First-principles data

Cu [Fm$\bar{3}$m] was studied in revPBE+D3, where its volume equals 11.0 Å³/atom. Experiment gives it a volume of 11.50 Å³/atom (diffraction).